{"formula": "SnZr2S6", "sg": "#164", "xc": "M06-SX", "calculated direct gap Eg,dir [eV]": 2.772}
{"formula": "rock salt MgTe", "xc": "vdW-DF3-opt1", "calculated direct gap Eg,dir [eV]": 2.206, "measured": "MgTe (zincblende, F-43m): band gap = 3.4 eV (direct, low temperature)"}
{"formula": "RbLiF2", "sg": "Cmcm", "xc": "r2SCAN", "calculated direct gap Eg,dir [eV]": 7.426}
{"formula": "NbSrNO2", "sg": "#99", "xc": "rSCAN", "calculated direct gap Eg,dir [eV]": 2.528, "measured": "NbSrNO2 (alloy, I4/mcm): band gap = 1.9 eV (optical absorption edge)"}
{"formula": "ordered Mg0.5Zn0.5O", "sg": "#160", "case": "(10-10) biaxial strain, ε∥ = +3.6%, ε⊥ = 0", "xc": "r²SCAN0", "calculated direct gap Eg,dir [eV]": 4.130, "measured": "Mg0.5Zn0.5O (alloy, P63mc): band gap = 4.5 eV (film)"}
{"formula": "Cu2ZnGeTe2Se2", "sg": "P1", "xc": "mBJ", "calculated direct gap Eg,dir [eV]": 0.533}
{"formula": "In3TlH4Se4", "sg": "#1", "xc": "r²SCAN+D3(BJ)", "calculated direct gap Eg,dir [eV]": 1.438}
{"formula": "stannite CdCu2SiTe4", "sg": "#121", "case": "+1.5% biaxial strain parallel to (001)", "xc": "LDA", "calculated direct gap Eg,dir [eV]": 0.154}
{"formula": "LuLi2O6I", "sg": "#148", "case": "8 GPa", "xc": "HSEsol", "calculated direct gap Eg,dir [eV]": 5.378}
{"formula": "AuBO2", "sg": "#69", "xc": "HSE06", "calculated direct gap Eg,dir [eV]": 2.540, "orientationally averaged effective hole mass (harmonic average) [m0]": 1.019}
{"formula": "Cd4SnSe5", "sg": "#82", "case": "+1% biaxial strain parallel to (001)", "xc": "B3LYP", "calculated direct gap Eg,dir [eV]": 2.499}
{"formula": "AlB5N6", "sg": "#156", "case": "+2.25% biaxial strain parallel to (0001)", "xc": "PBEsol", "calculated direct gap Eg,dir [eV]": 4.920}
{"formula": "SnGaSe3", "sg": "#162", "case": "-0.75% biaxial strain parallel to (0001)", "xc": "r²SCAN+rVV10", "calculated direct gap Eg,dir [eV]": 0.698}
{"formula": "Hf2Sn3S4Se6", "sg": "P3m1", "xc": "BEEF-vdW", "calculated direct gap Eg,dir [eV]": 1.057}
{"formula": "spinel CdIn2O4", "sg": "Fd-3m", "case": "-0.5% uniaxial strain along [001]", "xc": "HSE06", "calculated direct gap Eg,dir [eV]": 2.624, "strain energy [meV/atom]": 0.105, "tension-positive uniaxial stress [GPa]": -0.472}
{"formula": "Ca4ZnSe5", "sg": "R-3m", "xc": "PBE0", "calculated direct gap Eg,dir [eV]": 3.602}